Formula & Space group & System & Functional & Remark & Calculated band gap [eV] & measured \\
\hline
Ag2CdGeSe2Te2 & Fmm2 & - & DFT-PBEsol & - & 0.0 & - \\
monoclinic ordered Zn$_{0.75}$Hg$_{0.25}$Se & Cm & - & PBEsol+D3(BJ) & - & 0.4 & - \\
cubic ordered Sn$_{0.5}$Si$_{2.5}$N$_4$ & F$\bar{4}$3m & - & DD-PBE0 & - & 5.0 & - \\
Cu3AgCd2Si2Se8 & C2 & - & DFT-HSE06 & - & 1.5 & - \\
trigonal SrTeWO$_6$ & P3 & - & DD-r²SCANH & - & 5.0 & - \\
Na2SiN2 & C2/m & - & DFT-HSE06 & doubtful & 1.2 & - \\
CdSiO3 & R-3 & - & QSGW & - & 5.5 & CdSiO3 (P21/c): band gap = 5.1 eV (powder, 10 K, synchrotron UV-VUV luminescence excitation edge) \\
orthorhombic PbCdO$_2$ & Pmm2 & pressurized to 8 GPa & r²SCAN+rVV10 & - & 1.1 & - \\
CO2 & Fm-3m & at 4 GPa & DFT-HSE06 & - & 0.0 & - \\
hexagonal Bi$_2$HgHf$_6$ & P$\bar{6}$2m & using the Hf$_6$ZnBi$_2$ cell parameters & HSEsol & - & 0.0 & - \\
monoclinic AuAgRb$_2$Cs$_2$P$_2$ & C2 & - & DD-PBE0 & - & 1.8 & - \\
trigonal PtSnTiSe$_6$ & P3m1 & - & HSE06+D3(BJ) & doubtful & 0.4 & - \\
cubic RhScLiSb & F$\bar{4}$3m & - & DFT-HSE06 & - & 1.2 & - \\
orthorhombic ordered Sn$_{0.5}$Si$_{0.5}$N & Ima2 & pressurized to 5 GPa & DFT-HSE06 & - & 0.9 & - \\
monoclinic ZnGe$_2$O$_5$ & C2/c & - & GW (G0W0@r²SCAN) & - & 4.4 & - \\
monoclinic GaAlO$_3$ & C2/c & using the ScGaO$_3$ cell parameters & DFT-PBEsol & - & 1.7 & GaAlO3 (alloy, R-3c): band gap = 6.45 eV (film, XPS energy-loss onset) \\
Cd2ZnS2Se & Cmc21 & - & DFT-HSE06 & - & 2.3 & - \\
tetragonal GaAgTe$_2$ & I$\bar{4}$2d & - & MS0 & - & 0.4 & band gap = 1.15 eV \\
hexagonal PbRbAs & P6$_3$mc & - & evGW0@PBEsol & - & 0.5 & - \\
CoPtZrSi2 & F222 & - & DFT-r2SCAN & - & 0.0 & - \\
α-CO & P2$_1$3 & uniaxial strain ε = -3.6% along [001] & DD-RSH-CAM & doubtful: the cells may differ in a second way, such as a distortion that only some of them made, so their differences needn't come from the stated change & 12.8 & - \\
monoclinic SnRhTe & P2$_1$/c & biaxially strained by -1.5% in the (010) plane & DFT-r2SCAN & - & 0.2 & - \\
orthorhombic HfSe$_3$ & Cmcm & - & HSE06+D3(BJ) & - & 0.8 & HfSe3 (P21/m): band gap = 1.02 eV \\
monoclinic C$_2$F$_6$Se & P2$_1$/m & pressurized to 3 GPa & B3LYP & - & 4.6 & - \\
NaCu2VTe4 & P-42m & - & PBE0 & - & 1.9 & - \\
Zr27O49 & P3m1 & +1.6% biaxial strain in the (11-20) plane, other dimensions held & HSE12 & doubtful: the cells may differ in a second way, such as a distortion that only some of them made, so their differences needn't come from the stated change & 0.0 & - \\
monoclinic GaAl$_2$Ir$_3$Sr$_3$Ba$_3$ & Cm & uniaxial strain ε = -1.6% along [010] & DFT-HSE06 & - & 0.0 & - \\
trigonal PtNiO$_4$ & P$\bar{3}$m1 & - & r²SCAN+SOC & - & 0.4 & - \\
monoclinic LiLuBaTe$_3$ & P2$_1$/m & - & DFT-PBEsol & - & 0.7 & - \\
BaFe2Se4 & I4/m & +1.5% biaxial strain in the (001) plane & DFT-PBEsol & not the ground state & 0.0 & - \\
orthorhombic Zn$_2$PbO$_3$ & Immm & using the BaZn$_2$O$_3$ cell parameters & DSH & - & 3.1 & - \\
cubic Pb$_3$MgSe$_4$ & P$\bar{4}$3m & - & DFT (LDA) & - & 0.7 & - \\